At the SevenNet-l3i5 (machine-learned potential) level, PdCo3Ge2Si2 [Pm] (remark: doubtful: it relaxed to a cell whose proportions differ from the given one's by over 8%) shows an atomic volume of 13.3 A^3/atom. According to DFT-LDA, In6Se7 [P2_1/m] has an atomic volume of 24.7 A^3/atom. Experimentally, In6Se7 (P21) has a volume of 25.55 Å³/atom (diffraction). At the PET-OMAD-S (machine-learned potential) level, AlN [F-43m] shows an atomic volume of 10.5 A^3/atom. As measured, AlN (P63mc) has a volume of 10.43 Å³/atom (diffraction). According to WC, SnO2 [P42/nmc] has an atomic volume of 11.3 A^3/atom. In the lab, SnO2 (P42/mnm) shows a volume of 11.92 Å³/atom (diffraction). According to SevenNet-0 (machine-learned potential), rock-salt SrTe [Fm-3m] (-1.5% biaxial strain in the (001) plane) has an atomic volume of 37.2 A^3/atom. According to DFT (PBE), NbMoGe2Si2 [F222] (uniaxial strain ∥ [100]: -1.5%) has an atomic volume of 15.0 A^3/atom. According to DFT (PBE), LaYRu4Sb4 [C2/m] (uniaxial strain ∥ [001]: +0.75%) has an atomic volume of 21.8 A^3/atom. At the DFT (PBE) level, BaFe2HfO6 [R32] (remark: not the ground state) shows an atomic volume of 11.9 A^3/atom. At the DFT (PBEsol) level, In4Ga2NSb5 [P3m1] shows an atomic volume of 29.2 A^3/atom. At the MACE-MPA-0+D3(BJ) (machine-learned potential) level, ordered HfS0.5Se1.5 [P3m1] (ε_biax = -1.5% in the (0001) plane) shows an atomic volume of 22.7 A^3/atom. According to DFT (PBE), LuB6 [Pm-3m] has an atomic volume of 9.7 A^3/atom. According to WC, Lu2Pd2Pb [P4/mbm] has an atomic volume of 20.9 A^3/atom. Measurements on it find a volume of 21.07 Å³/atom (diffraction). According to SevenNet-0 (machine-learned potential), Ni6BSi2 [P-62m] (-0.5% biaxial strain in the (0001) plane) has an atomic volume of 10.3 A^3/atom. As measured, unstrained Ni6BSi2 (P-62m) has a volume of 10.38 Å³/atom (diffraction). At the DFT (r2SCAN) level, PbSn4Te5 [I4/mmm] (+3% biaxial strain in the (100) plane) shows an atomic volume of 34.3 A^3/atom. At the MS2 level, ordered Hf0.5Zr0.5O2 [P-4m2] shows an atomic volume of 11.1 A^3/atom. At the DFT (PBE) level, GaIn2BN4 [Pm] shows an atomic volume of 12.4 A^3/atom.